{"compound": "Lu1 N3 Sc2", "space_group": "#71", "system": "(010)-oriented surface, 9.2 Å thick film", "method": "GGA-PBE", "remark": "doubtful: the gap is so narrow that the bands may be crossed or inverted", "calculated min. direct gap [eV]": 0.140}
{"compound": "sinoite (disilicon dinitride oxide)", "system": "(010)-oriented surface, 11.0 Å thick film", "method": "HSE06@PBE", "calculated min. direct gap [eV]": 4.741}
{"compound": "Ga1 Se1 Te1 Tl1", "space_group": "#156", "system": "two-dimensional structure, 2-layer stack", "method": "PBE+D3(BJ)", "calculated min. direct gap [eV]": 0.797}
{"compound": "4H-silicon carbide", "space_group": "#186", "experiment": "SiC (3C, F-43m): smallest direct gap = 6.0 eV (298 K)", "method": "HSE06 hybrid DFT", "calculated min. direct gap [eV]": 4.400}
{"compound": "Mg2 S1 Se1", "space_group": "#123", "method": "HSE06@PBE", "calculated min. direct gap [eV]": 3.241}
{"compound": "Al1 Ga1 N2", "space_group": "#156", "method": "GGA-PBEsol", "calculated min. direct gap [eV]": 2.729}
{"compound": "Cs2 F6 Na1 Sc1", "space_group": "#225", "method": "rSCAN", "calculated min. direct gap [eV]": 7.857}
{"compound": "magnesium metagermanate", "space_group": "#12", "system": "(001)-oriented surface, 22.9 Å thick film", "experiment": "bulk MgGeO3 (Pbca): optical gap = 5.68 eV (polycrystal, 295 K, diffuse reflectance)", "method": "GGA-PBE", "calculated min. direct gap [eV]": 1.443}
{"compound": "LaCuO2", "system": "(11-20) film, about 8 Å thick, with In for the outermost La", "method": "HSEsol", "calculated min. direct gap [eV]": 2.707}
{"compound": "Al2 As1 P1", "space_group": "#160", "method": "MS2", "calculated min. direct gap [eV]": 2.627}
{"compound": "gallium telluride", "space_group": "#160", "system": "two-dimensional structure, 2-layer stack", "experiment": "GaTe (P63/mmc): smallest direct gap = 1.45 eV (film, optical transmission)", "method": "PBE+D3(BJ)", "calculated min. direct gap [eV]": 1.309}
{"compound": "S1 Se1 Sn2", "space_group": "#11", "system": "two-dimensional structure, 1-layer", "method": "HSE03", "calculated min. direct gap [eV]": 1.484}
{"compound": "AgReO4", "space_group": "I41/a", "system": "(001) surface, 11.6 Å film", "method": "GGA-PBE", "calculated min. direct gap [eV]": 2.502}
{"compound": "epsilon-iron monosilicide", "space_group": "#198", "experiment": "smallest direct gap = 0.07 eV (cubic FeSi (B20), single crystal, 7 K, spectroscopic ellipsometry)", "method": "rev-vdW-DF2", "calculated min. direct gap [eV]": 0.165}
{"compound": "β-Cu2HgI4", "space_group": "I-42m", "system": "(101) surface, 11.1 Å film", "experiment": "Cu2HgI4 (I-42m): band gap = 1.96 eV (film, optical measurement)", "method": "GGA-PBE", "calculated min. direct gap [eV]": 0.981}
{"compound": "Cd1 Cl1 H1 O1", "space_group": "#186", "system": "(11-20)-oriented surface, 5.5 Å thick film", "method": "HSE06@PBE", "calculated min. direct gap [eV]": 4.527}